When D019 Fe₃Ga ((0001) in-plane biaxial strain of -3%) is calculated with PBEsol+SOC, the density of states within about 0.2 eV of the Fermi level is 0.897 states/eV per atom, the largest spin moment on one atom is 1.983 μB and the largest orbital moment on one atom, in size is 0.049 μB. Experiment gives unstrained Fe3Ga (Fm-3m) an ordered moment of 2.18 μB (for Fe, 298 K, site D).
When HfTi4N5 in Immm (-0.5% uniaxial strain along [010]) is calculated with PBEsol, the density of states within about 0.2 eV of the Fermi level is 0.396 states/eV per atom, the energy relative to the unstrained cell is 0.482 meV/atom and the uniaxial stress, positive in tension is -3.160 GPa.
When WTiTe4 in Cmm2 is calculated with rSCAN, the density of states within about 0.2 eV of the Fermi level is 0.532 states/eV per atom.
When Ag₃BiTe₄ in #12 is calculated with HLE17, the density of states within about 0.2 eV of the Fermi level is 0.427 states/eV per atom.
We ran MS0 on Ti₄B₂SnPb in #10 (same cell size and shape as Ti₄C₂SnPb) and found that its density of states within about 0.2 eV of the Fermi level is 0.304 states/eV per atom.
We ran PBEsol on Ca₄CdSn₂ in #166 (at 4 GPa) and found that its density of states within about 0.2 eV of the Fermi level is 0.269 states/eV per atom.
We ran LAK on VW₂Si₆ in #71 (at 12 GPa) and found that its density of states within about 0.2 eV of the Fermi level is 0.263 states/eV per atom.
When Fe₃Sn in #194 (-0.5% axial strain in the [1-100] direction) is calculated with PBEsol, the density of states within about 0.2 eV of the Fermi level is 0.657 states/eV per atom, the spin polarisation near the Fermi level is -8.67 %, the largest spin moment on one atom is 2.240 μB, the energy relative to the unstrained cell is 0.133 meV/atom and the uniaxial stress, positive in tension is -0.783 GPa. In the lab, unstrained Fe3Sn (P63/mmc) shows an ordered moment of 2.27 μB (single crystal, for Fe, 2 K, SQUID saturation magnetisation per Fe).